DFT results

EuAg₂₃MgRh₇F₄₈ (P1) by r²SCAN → computed band-gap energy 0.00 eV
Na₄LiInO₄ (Pmmn) by r²SCAN → computed band-gap energy 2.41 eV
HgRh2S4 (P2/m) by r²SCAN → computed band-gap energy 0.41 eV
Na₄Mg₂Sn₆B₉N₉Se₁₆ (P6̄m2) by HSE06 → computed band-gap energy 1.18 eV
LiAl₅O₂N₄ (Pmc2₁) by HSE06 → computed band-gap energy 5.48 eV
Bi₂HgO₄ (C2/m) by HSE06 → computed band-gap energy 3.38 eV
Hg₃(BF₄)AsTe (P3m1) by r²SCAN+rVV10 → computed band-gap energy 2.75 eV
Sr3Pd2O5 (Immm) by HSE06 with spin-orbit coupling → computed band-gap energy 1.47 eV
Sr2PbSnTe4 (R-3m) by HSE06 → computed band-gap energy 1.86 eV
Ca₂ZnGa (P2₁/m) by r²SCAN → computed band-gap energy 0.00 eV
Ti₁₂O₂₅ (C2/m) by HSE06 → computed band-gap energy 3.76 eV
Zr4AlC3 (P63/mmc) by HSE06 → computed band-gap energy 0.00 eV
alpha-NaFeO2-type KBiSe₂ by G0W0 with spin-orbit coupling → computed band-gap energy 1.43 eV; vs expt.: optical gap = 1.09 eV (at room temperature, by diffuse reflectance, on a powder)
Mg11Ga18S36 (P1) by HSE06 → computed band-gap energy 3.74 eV
K₁₅N₁₆O₁₆ClF₃₂ (P1) by r²SCANh → computed band-gap energy 3.53 eV
BaInI₂F (P4/nmm) by HSE06 with spin-orbit coupling → computed band-gap energy 2.69 eV